Computed values

DFT-r2SCAN run on ZnSiN2 (I-42d), temperature: 300, grain: 20 finished: lattice thermal conductivity along the c axis at 300 K (BTE, r2SCAN) = 57.89 W m⁻¹ K⁻¹
DFT-r2SCAN run on Al2Au2SrBa2O5 (I212121, #24), temperature: 300 finished: lattice thermal conductivity along the c axis at 300 K (BTE, r2SCAN) = 0.78 W m⁻¹ K⁻¹
DFT-r2SCAN run on SnGaSbO6 (P42nm, #102), temperature: 300 finished: lattice thermal conductivity along the c axis at 300 K (BTE, r2SCAN) = 27.98 W m⁻¹ K⁻¹
DFT-r2SCAN run on YAlB2O6 (R-3, #148), temperature: 300, grain: 20 finished: lattice thermal conductivity along the c axis at 300 K (BTE, r2SCAN) = 9.88 W m⁻¹ K⁻¹
DFT-r2SCAN run on ordered Ga0.5Al0.5N (P3m1, #156), temperature: 300, grain: 20 finished: lattice thermal conductivity along the c axis at 300 K (BTE, r2SCAN) = 135.55 W m⁻¹ K⁻¹
DFT-r2SCAN run on GaSi2PO2N4 (P1, #1), temperature: 300 finished: lattice thermal conductivity along the c axis at 300 K (BTE, r2SCAN) = 45.35 W m⁻¹ K⁻¹
r2SCAN+rVV10 run on intermetallic K4ZnBi2 (R-3m, #166), temperature: 300 finished: lattice thermal conductivity along the c axis at 300 K (BTE, r2SCAN) = 0.78 W m⁻¹ K⁻¹
DFT-r2SCAN run on hafnon (hafnium silicate), temperature: 300 finished: lattice thermal conductivity along the c axis at 300 K (BTE, r2SCAN) = 22.23 W m⁻¹ K⁻¹, ratio of lattice thermal conductivity to coefficient of linear thermal expansion at 300 K (r2SCAN) = 7.23 MW/m [experiment: thermal conductivity 11 W/(m K) (polycrystal, 295 K)]
DFT-r2SCAN run on CaPdO3 (Cmcm), temperature: 300 finished: lattice thermal conductivity along the c axis at 300 K (BTE, r2SCAN) = 20.55 W m⁻¹ K⁻¹, ratio of lattice thermal conductivity to coefficient of linear thermal expansion at 300 K (r2SCAN) = 2.95 MW/m
DFT-r2SCAN run on zinc silicate phase II, temperature: 300 finished: lattice thermal conductivity along the c axis at 300 K (BTE, r2SCAN) = 10.93 W m⁻¹ K⁻¹, ratio of lattice thermal conductivity to coefficient of linear thermal expansion at 300 K (r2SCAN) = 4.61 MW/m
r2SCAN+rVV10 run on CuSbTeSe (Pnma, #62), temperature: 300 finished: lattice thermal conductivity along the c axis at 300 K (BTE, r2SCAN) = 0.51 W m⁻¹ K⁻¹
DFT-r2SCAN run on ZnSn3O7 (zinc tin oxide) (Pmn21, #31), temperature: 300 finished: lattice thermal conductivity along the c axis at 300 K (BTE, r2SCAN) = 15.18 W m⁻¹ K⁻¹
r2SCAN+rVV10 run on PdCuSe2Cl (Pnma, #62), temperature: 300 finished: lattice thermal conductivity along the c axis at 300 K (BTE, r2SCAN) = 4.81 W m⁻¹ K⁻¹
DFT-r2SCAN run on MgAs2O6 (P-31m, #162), temperature: 300, grain: 20 finished: lattice thermal conductivity along the c axis at 300 K (BTE, r2SCAN) = 9.31 W m⁻¹ K⁻¹
DFT-r2SCAN run on cubic perovskite PaRbO3, temperature: 300 finished: lattice thermal conductivity along the c axis at 300 K (BTE, r2SCAN) = 7.98 W m⁻¹ K⁻¹
r2SCAN+rVV10 run on GaIrSe3 (gallium iridium selenide) (Pnma, #62), temperature: 300 finished: lattice thermal conductivity along the c axis at 300 K (BTE, r2SCAN) = 5.46 W m⁻¹ K⁻¹
DFT-r2SCAN run on orthorhombic MgB12C2, temperature: 300 finished: lattice thermal conductivity along the c axis at 300 K (BTE, r2SCAN) = 47.44 W m⁻¹ K⁻¹, κL(isotopically pure)/κL(natural) − 1 (r2SCAN, 300 K) = 15.7 %
DFT-r2SCAN run on Y8Pt8O27 (yttrium platinum oxide) (Pmm2, #25), temperature: 300, grain: 50 finished: lattice thermal conductivity along the c axis at 300 K (BTE, r2SCAN) = 13.42 W m⁻¹ K⁻¹, fraction of bulk lattice thermal conductivity retained at a grain size of 50 nm at 300 K (r2SCAN) = 29 %
DFT-r2SCAN run on MgHf(BO3)2 (R-3), temperature: 300 finished: lattice thermal conductivity along the c axis at 300 K (BTE, r2SCAN) = 7.77 W m⁻¹ K⁻¹
r2SCAN+rVV10 run on IrSbAs (P21/c, #14), temperature: 300 finished: lattice thermal conductivity along the c axis at 300 K (BTE, r2SCAN) = 26.48 W m⁻¹ K⁻¹
DFT-r2SCAN run on PdIBr (I-4, #82), temperature: 300 finished: lattice thermal conductivity along the c axis at 300 K (BTE, r2SCAN) = 1.38 W m⁻¹ K⁻¹
DFT-r2SCAN run on ordered Mg0.5Zn0.5S (P-4m2, #115), temperature: 300 finished: lattice thermal conductivity along the c axis at 300 K (BTE, r2SCAN) = 15.02 W m⁻¹ K⁻¹
DFT-r2SCAN run on Mg2HgCdS4 (magnesium mercury cadmium sulfide) (I-42m, #121), temperature: 300 finished: lattice thermal conductivity along the c axis at 300 K (BTE, r2SCAN) = 2.05 W m⁻¹ K⁻¹
r2SCAN+rVV10 run on OsV2S6 (P63/mcm), temperature: 300 finished: lattice thermal conductivity along the c axis at 300 K (BTE, r2SCAN) = 2.10 W m⁻¹ K⁻¹